Within HISS+SOC, AgMgCsS2 in Cmme ((010) in-plane biaxial strain of +1.5%) is found to have a calculated E_g of 3.9 eV. Al3BP4 in P-4m2 was studied in r²SCAN, where its wavenumber of the lowest-lying optical phonon at the Brillouin zone centre (negative if imaginary) equals 121.1 1/cm, its orientation-averaged phonon thermal conductivity at 300 K equals 41.78 W/m·K, its phonon thermal conductivity perpendicular to the c-axis at 300 K equals 43.70 W/m·K, its phonon thermal conductivity along the c-axis at 300 K equals 37.93 W/m·K and its orientation-averaged phonon thermal conductivity at 300 K for isotopically pure material equals 42.01 W/m·K. Within PET-MAD-S 1.6 (machine-learned potential), Ba2Cd2Au4ZnCu in C222 is found to have a B_0 of 60 GPa. AlCuSe2 in P4_2/m was studied in GW (G₀W₀@r2SCAN), where its calculated E_g equals 3.5 eV. Measurements on AlCuSe2 (chalcopyrite, I-42d) find a band gap of 2.67 eV (298 K). NbIr5Al4 in P4/mmm was studied in DFT-LDA, where its near-Fermi-level density of states (DOS, window half-width ≈ 0.2 eV) equals 0.204 states/eV per atom. Cu2Ti3 in I4/mmm was studied in SevenNet-0 (machine-learned potential), where its elastic tensor component C11 equals 141.7 GPa, its elastic tensor component C12 equals 145.8 GPa, its elastic tensor component C13 equals 137.2 GPa, its elastic tensor component C33 equals 202.4 GPa and its elastic tensor component C44 equals 63.95 GPa. 2H-NbS2 was studied in rVV10, where its near-Fermi-level density of states (DOS, window half-width ≈ 0.2 eV) equals 0.960 states/eV per atom. Within PET-OMat-S (machine-learned potential), MgNbRh2 in P4/mmm is found to have a B_0 of 130 GPa. Zn3Sc in P6_3/mmc was studied in HSE, where its near-Fermi-level density of states (DOS, window half-width ≈ 0.2 eV) equals 0.347 states/eV per atom. ordered Ga2.5Al0.5NSb2 in P3m1 was studied in r²SCAN, where its heat of formation equals 0.1 eV atom⁻¹. Pt2FeNb in P4/mmm was studied in r2SCAN+SOC, where its net spin moment equals 0.4 Bohr magnetons per atom. Nb3TaCN3 in P4mm was studied in PET-OMat-S (machine-learned potential), where its B_0 equals 299 GPa. AlBa3N3 in P6_3/m was studied in GGA-PBEsol, where its calculated E_g equals 0.3 eV. Within EAM (force field), Ag3Au in I4/mmm ((001) in-plane biaxial strain of -1%) is found to have a wavenumber of the lowest-lying optical phonon at the Brillouin zone centre (negative if imaginary) of 99.53 1/cm. Within rev-vdW-DF2, BiAgCd in P6_3mc is found to have a heat of formation of 0.1 eV atom⁻¹. Within GLLB-SC, MgO2 in Pa-3 ((001) in-plane biaxial strain of -1%) is found to have a calculated E_g of 6.7 eV. In the lab, MgO2 (Pa-3) shows an optical gap of 4.41 eV (nanostructure, UV-Vis absorption).